Compound & Space group & System & measured & Method & Remark & Result \\
\hline
CdSn3 & I4/mmm, No. 139 & at the lattice parameters of InSn3 & - & HSE06 hybrid DFT & doubtful & electronic density of states near the Fermi level (within about 0.2 eV) 0.559 states/eV per atom; average Fermi velocity 9.822 10⁵ m/s \\
CuScS2 & I-42d & on the lattice of CuInS2 & unstrained CuScS2 (P3m1): band gap 1.8 eV (optical absorption) & DFT (PBEsol) & - & calculated energy band gap 1.1 eV \\
C3In2N6 & C2/m, No. 12 & uniaxially strained by +1.5% along [100] & - & HSE06 hybrid DFT & - & a 13.69 Å; cell length b 3.619 Å; c-axis lattice parameter 5.203 Å; mass density 4.507 g/cc; nearest-neighbor distance averaged over all atoms 1.381 Å; smallest first-neighbour distance of carbon 1.180 Å \\
AlO6RuSr2 & Fm-3m, No. 225 & +1.5% biaxial strain in (001), no Poisson relaxation & - & DFT-LDA & not the ground state & net spin moment 0.2 μ_B/atom \\
Hf2S (dihafnium sulfide) & P6_3/mmc, No. 194 & - & - & HSE06 hybrid DFT & - & lowest ω_opt(Γ) (< 0 if imaginary) 81.29 cm^-1 \\
VCu3 & I4/mmm & on the lattice of VNi3 & - & optPBE-vdW & - & net spin moment 0.4 μ_B/atom \\
4H-gallium(II) selenide & - & +2% axial strain along [1-100] at fixed cross-section & - & PET-OMat-S+D3(BJ) (machine-learned potential) & - & total energy per atom referenced to zero strain 2.725 meV per atom; stress along the uniaxial loading direction (positive for tension) 1.743 GPa \\
In2SSc2 & R-3m, No. 166 & uniaxially strained by -1.5% along [11-20] & - & PET-MAD-S 1.6 (machine-learned potential) & - & lowest ω_opt(Γ) (< 0 if imaginary) 46.67 cm^-1 \\
Cu2V3 & I4/mmm, No. 139 & at p = 9 GPa & - & PET-MAD-S 1.6 (machine-learned potential) & - & cell volume per atom 12 Å³/atom \\
Al4As4BSb & Imm2, No. 44 & - & - & DFT (PBEsol) & - & polycrystalline shear modulus in the Voigt-Reuss-Hill approximation 39.94 GPa; VRH Young's modulus 101.6 GPa; VRH Poisson's ratio 0.272; empirically predicted hardness HV 6.032 GPa; speed of sound (longitudinal, polycrystalline) 5.593 km/s \\
Ge2Si5Sn & P-42m, No. 111 & - & - & PET-OMAD-S (machine-learned potential) & - & cell volume per atom 22 Å³/atom \\
AgTe2Y & P2_12_12_1, No. 19 & - & - & MACE-MPA-0+D3(BJ) (machine-learned potential) & - & heat of formation -0.9 eV atom⁻¹ \\